crystal	space group	case	method	remark	result	experimental value
stannite Ag₂ZnSnS₄	-	-	PBE0	-	calculated max. energy gap near E_F 2.093 eV; calculated highest occupied to lowest unoccupied eigenvalue gap 2.093 eV	-
LiSc2NbO6	R3	Ti substituting for Nb, 1 in 4	HISS	-	calculated max. energy gap near E_F 4.559 eV; calculated highest occupied to lowest unoccupied eigenvalue gap 1.201 eV; net spin magnetic moment per cell 1 μB	-
Hg2Zn5S4Se3	Cm	neutral S vacancy (site 2 of 4), 42-atom cell	hybrid DFT (HSE06)	-	calculated max. energy gap near E_F 0.834 eV; calculated highest occupied to lowest unoccupied eigenvalue gap 0.834 eV	-
La2NiGeO6	C2/m	In substituting for Ge, 1 in 4	r2SCAN+rVV10	not the ground state	calculated max. energy gap near E_F 1.152 eV; calculated highest occupied to lowest unoccupied eigenvalue gap 0.000 eV	-
Cd₂Zn₄STe₅	P1	-	evGW0@PBEsol	-	calculated max. energy gap near E_F 1.695 eV; calculated highest occupied to lowest unoccupied eigenvalue gap 1.695 eV	-
Ti₄Pt₃NiGe₄	Amm2	-	DD-r2SCANH	-	calculated max. energy gap near E_F 1.082 eV; calculated highest occupied to lowest unoccupied eigenvalue gap 1.082 eV	-
Al₇P₃As₄	R3m	-	hybrid DFT (HSE06)	-	calculated max. energy gap near E_F 2.062 eV; calculated highest occupied to lowest unoccupied eigenvalue gap 2.062 eV	-
MgPbSe₂	P-1	neutral vacant Se site (Va_Se) (next to 3 Mg and 3 Pb), 32-atom simulation cell	SCAN0	doubtful	calculated max. energy gap near E_F 1.067 eV	-
Mg₃Ni₅O₈	R-3m	substitutional Al on the Ni site (Al_Ni) (site 1 of 3), substitution level 1/10	DFT (r2SCAN)	not the ground state	calculated max. energy gap near E_F 1.592 eV; calculated highest occupied to lowest unoccupied eigenvalue gap 0.000 eV	-
ordered CdS₀.₄Se₀.₂Te₀.₄	Cm	neutral vacant S site (Va_S) (site 1 of 2), 30-atom simulation cell	hybrid DFT (HSE06)	-	calculated max. energy gap near E_F 1.637 eV; calculated highest occupied to lowest unoccupied eigenvalue gap 1.637 eV	-
ordered Sr₀.₅Ca₀.₅CrO₄	I-4m2	neutral vacant Cr site (Va_Cr) (site 1 of 2), 36-atom simulation cell	DFT (PBEsol)	-	calculated max. energy gap near E_F 1.624 eV; calculated highest occupied to lowest unoccupied eigenvalue gap 1.624 eV	-
ZnTa2O6	P42/mnm	Bi substituting for Ta, 1 in 8	RS-DDH	-	calculated max. energy gap near E_F 3.262 eV; calculated highest occupied to lowest unoccupied eigenvalue gap 3.262 eV	undoped ZnTa2O6 (Pbcn): band gap = 4.36 eV
Mg₃S₂Se	Immm	substitutional As on the S site (As_S), substitution level 1/18	RS-DDH	doubtful: the run may have ended in a false, metastable or unconverged electronic or spin state	calculated max. energy gap near E_F 1.778 eV; calculated highest occupied to lowest unoccupied eigenvalue gap 0.000 eV	-
Cu₂HgSnS₄	I-42m	substitutional Se on the Sn site (Se_Sn), substitution level 1/5	hybrid DFT (HSE06)	-	calculated max. energy gap near E_F 1.091 eV; calculated highest occupied to lowest unoccupied eigenvalue gap 1.091 eV	undoped Cu2HgSnS4 (I-42m): band gap = 0.9 eV (powder, diffuse reflectance)
Bi₄Sb₂Se₃Te₆	P3m1	-	optPBE-vdW	-	calculated max. energy gap near E_F 0.323 eV; calculated highest occupied to lowest unoccupied eigenvalue gap 0.323 eV	-
Cd₂ZnSSe₂	Pm	-	r2SCAN+D3(BJ)-ATM	-	calculated max. energy gap near E_F 1.177 eV; calculated highest occupied to lowest unoccupied eigenvalue gap 1.177 eV	-